Computed values

Crystal  Symmetry  Case  experiment  Method  Remark  Result
wurtzite aluminum phosphide  -  -  AlP (F-43m): bulk modulus = 95 GPa  DFT (PBEsol)  -  compression modulus 87 GPa
Sr4Te3Se  Pm-3m  -  -  MACE-MPA-0 (machine-learned potential)  -  formation energy per atom -1.8 eV/atom
NiSnO2Cl2  -  two-dimensional structure  -  revPBE  doubtful  work function 4.9 eV
Sb2Te3  -  sheet, -1% biaxial strain in its plane  -  PET-OMat-S (machine-learned potential)  -  frequency of the lowest Γ-point optical mode (negative values denote imaginary frequencies) 44.68 cm⁻¹
zinc-blende SiGe  F-43m  -  -  DFT (r2SCAN)  -  isotropic shear modulus μ (Hill approximation) 63.12 GPa; VRH-averaged elastic modulus E 152.2 GPa; elastic tensor component C11 149.4 GPa; elastic tensor component C12 54.36 GPa; elastic tensor component C44 76.33 GPa
gold diantimonide (AuSb2)  #225  -  volume = 24.57 Å³/atom (diffraction)  DFT-LDA  -  atomic volume 26 Å3/atom
GeCO4  #216  -  -  DFT (PBE)  -  compression modulus 152 GPa
rhombohedral barium titanate  -  -  BaTiO3 (P4mm): formation enthalpy = -1659.8 kJ/mol, or -3.4405 eV/atom (298 K)  DFT (PBEsol)  -  formation energy per atom -3.2 eV/atom
Au3TaS2Te2  #35  biaxially strained by -0.8% in the (010) plane  -  DFT (r2SCAN)  -  lattice parameter along the a axis 8.315 Å; b 8.963 Å; cell length c 6.025 Å; calculated density 8.070 g/cc; average nearest-neighbour interatomic distance 2.489 Å; shortest Te–X distance (X in the first shell) 2.676 Å
Ru5PdGe2Si  #38  external pressure of 3 GPa  -  DFT (PBEsol)  -  D(E) averaged from about 0.2 eV below to about 0.2 eV above EF 0.838 states/eV per atom
PbZnSeTe  #160  -  -  DFT (PBE)  -  electron effective mass m* 0.45 m₀
GeSi5N8  R-3m  -1.5% biaxial strain in the (0001) plane  -  DFT (PBEsol)  -  static εr 13